compound & space group & case & method & remark & result & experimental value \\
\hline
Heusler ZrPd$_2$Al & Fm$\bar{3}$m, #225 & +3% biaxial strain in the (001) plane, other dimensions held & EAM (force field) & without LO-TO splitting & highest optical phonon frequency at Γ 197 1/cm & - \\
TeSnO$_4$ & P2$_1$3, #198 & - & CHGNet 0.3.0 (machine-learned potential) & - & lowest zone-centre optic mode frequency (negative when imaginary) -116.0 1/cm & - \\
ordered AlP$_{0.25}$As$_{0.25}$Sb$_{0.5}$ & P$\bar{4}$m2, #115 & - & LDA & - & B$_0$ 67 GPa & - \\
copper tantalum sulfide (Cu$_3$TaS$_4$) & P$\bar{4}$3m, #215 & - & HSE & - & formation enthalpy -0.64 eV/atom & - \\
rock salt ZrN & - & -0.8% biaxial strain in the (111) plane & LAK & - & cell volume per atom 12.3 A^3/atom & unstrained ZrN (Fm-3m): volume = 11.99 Å³/atom (diffraction) \\
ZrW$_2$S$_5$Se & Cm, #8 & - & rVV10 & - & shear modulus (VRH average) 25.14 GPa; Hill-averaged Young's modulus 63.51 GPa; Poisson's ratio (Hill) 0.263 & - \\
ordered Ga$_{0.25}$Al$_{0.75}$P$_{0.75}$As$_{0.25}$ & Pm, #6 & - & HSE & - & computed band gap 2.10 eV & - \\
TiSi$_2$O$_6$ & P$\bar{3}$1m, #162 & - & SevenNet-0 (machine-learned potential) & - & formation enthalpy -2.76 eV/atom & - \\
Sc3Ir2Cu & Cmmm & - & HSE12 & - & density of electronic states g(E) within roughly 0.2 eV on either side of the Fermi level 0.409 states/eV per atom & - \\
niobium nitride (Nb$_2$N) & P4$_2$/mnm, #136 & - & r²SCAN & - & density of electronic states g(E) within roughly 0.2 eV on either side of the Fermi level 0.701 states/eV per atom & - \\
lithium niobium oxide (Li$_3$NbO$_4$) & I4/mmm, #139 & +1.5% biaxial strain in the (110) plane & r2SCAN+D3(BJ)-ATM & - & computed band gap 1.61 eV & - \\
InGaBP$_3$ & P3m1, #156 & - & GGA-PBEsol & - & cell volume per atom 18.8 A^3/atom & - \\
Ga$_2$Al$_2$N$_3$P & P3m1, #156 & +1.6% biaxial strain in the (0001) plane & PET-OMat-S (machine-learned potential) & without LO-TO splitting & highest optical phonon frequency at Γ 704 1/cm & - \\
lithium silver selenide (LiAgSe) & P6$_3$/mmc, #194 & - & PET-MAD-S 1.6 (machine-learned potential) & - & cell volume per atom 19.3 A^3/atom & - \\
scandium rhodium boride (ScRh$_3$B$_2$) & P6/mmm, #191 & - & GGA-PBEsol & - & c$_{33}$ 335.3 GPa; c$_{44}$ 117.7 GPa; directionally averaged bare plasma frequency 4.621 eV; Drude plasma frequency for light polarized in the basal plane 2.993 eV; intraband plasma frequency ω$_p$ (E ∥ c) 6.793 eV; mean ρ$_0$ × λ over crystal directions 12.28 10⁻¹⁶ Ω m² & - \\
Co-Pt-Ni compound Co$_2$PtNi & I4/mmm, #139 & -3% biaxial strain in the (100) plane & HSE & - & density of electronic states g(E) within roughly 0.2 eV on either side of the Fermi level 0.453 states/eV per atom; spin polarisation in the vicinity of the Fermi level -56.73 %; largest local spin magnetic moment μ$_{spin}$ 2.305 μ_B; total energy per atom referenced to zero strain 10.44 meV/atom; average of the two in-plane principal stresses (tension taken as positive) -4.609 GPa & - \\
yttrium scandium indium nitride (YSc$_2$InN$_4$) & P4mm, #99 & +2.25% biaxial strain in the (001) plane & r²SCAN & - & cell volume per atom 13.0 A^3/atom & - \\
In2Al2As3P & R3m & - & GGA-PBEsol & without LO-TO splitting & highest optical phonon frequency at Γ 364 1/cm & - \\
B$_2$PAs & P$\bar{4}$m2, #115 & -1.2% uniaxial strain along [100] & GGA-PBEsol & - & cell volume per atom 12.4 A^3/atom & - \\
Pt-Ag compound PtAg$_3$ & Pm$\bar{3}$m, #221 & at 8 GPa & HSE & - & density of electronic states g(E) within roughly 0.2 eV on either side of the Fermi level 0.223 states/eV per atom; avg. Fermi velocity v$_F$ 10.44 10⁵ m/s & - \\
vanadium chromium carbide (VCrC) & P3m1, #156 & - & rMS-RPBEl & - & density of electronic states g(E) within roughly 0.2 eV on either side of the Fermi level 0.559 states/eV per atom; avg. Fermi velocity v$_F$ 3.570 10⁵ m/s & - \\
ZnGa2S4 & I-42m & - & r2SCAN+D4 & - & formation enthalpy -0.95 eV/atom & - \\
ordered In$_{0.5}$Al$_{0.5}$Ge & P4/mmm, #123 & - & GGA-PBEsol & - & formation enthalpy 0.13 eV/atom & - \\
Sc2RhPd & P4/mmm & - & r2SCAN+rVV10 & - & cell volume per atom 17.0 A^3/atom & - \\